First-principles data

When Hf2Se3 in C2/m is calculated with r2SCAN, the shear modulus is 45 GPa and the Young's modulus is 112 GPa. We ran r2SCAN on the (012) surface of SrAl2SiO3N2 in P212121 and found that its surface energy is 1.7 J/m². When ZrPdSn in P63/mmc is calculated with r2SCANh, the volume is 19 Å³ per atom. As measured, ZrPdSn (F-43m) has a volume of 21.05 Å³/atom (diffraction). We ran AMSET (on r2SCAN's bands) on hexagonal MoTe2 (light: 520, lifetime: 1, gap: G0W0, bands: semilocal) and found that its mobility of electrons in the cell is 598.6 cm²/(V s) and its mobility of holes in the cell is 138.8 cm²/(V s). When Zr2Co17 in R-3m is calculated with r2SCAN, the largest atomic moment is 1.92 μB, the magnetisation is 1.40 T, the size of the spin polarisation at Fermi level is 52 % and the lead of parallel spins over the best other order is 182 meV per magnetic atom. When the (11-20) surface plane of Ti3NbAl2 in P-3m1 is calculated with PBEsol, the surface energy is 2.2 J/m². When Sc2MgO in R-3m is calculated with r2SCAN, the net moment is 0.0 μB per atom. When Sc2HfN3 in P-3m1 is calculated with r2SCAN, the shear modulus is 180.9 GPa and the Young's modulus is 431 GPa.